First-principles data

La₅Th₃N₈ (R-3m, no. 166) by r²SCAN -> K_0 150 GPa
CaY₂Te₄(110) surface (P2/m, no. 10) by r2SCAN+rVV10 -> surface formation energy 0.60 J/m²
Ba₈Bi₄O₁₇ (Cm, no. 8) by r2SCAN+rVV10 -> net magnetic moment μ 0.00 μB/atom
Ba₂LaO₃ (Immm, no. 71), Clᵢ defect by r²SCAN (remark: with one O atom pushed out of its site) -> volume change on inserting one Cl atom 32.8 Å^3
LiCu₂₄Al₇ (Imm2, no. 44) by r²SCAN -> volume per atom 12.0 Å^3/atom
TlLa₄Te₃ (I4/mmm, no. 139) by r2SCAN+rVV10 -> theoretical density 6.96 g cm⁻³, energy relative to competing phases -9 meV per atom, cohesive energy 4.90 eV per atom, electronic DOS g(E_F) 0.37 per eV per atom
LaOs₄Ge₆ (I-42m, no. 121) by r²SCAN -> volume per atom 18.1 Å^3/atom
Cu₄Al₃ (R-3, no. 148) by r²SCAN -> spin polarization P of the electric current (P < 0 for minority spin) 0.00 %, minimum plasma frequency over all directions 5.85 eV, ω_p (maximum over directions) 6.09 eV, ρλ product 15.9 10⁻¹⁶ Ω m², ρλ along the best axis 15.7 10⁻¹⁶ Ω m², ρλ along the worst axis 16.4 10⁻¹⁶ Ω m²
ZnSc₈In₄O₁₈ (P-3, no. 147), no spin by r²SCAN -> calculated smallest direct gap 1.26 eV
K₂NaBP₂ (C2/m, no. 12) by HSE06+D3 -> volume per atom 25.3 Å^3/atom; vs expt.: volume 27.16 Å³/atom (diffraction)
Ba₂Zn₃Si(111) surface (Fmmm, no. 69) by r²SCAN -> surface formation energy 0.56 J/m²
Ti2GeN (P63/mmc) by r²SCAN -> formation energy per atom -1.30 eV per atom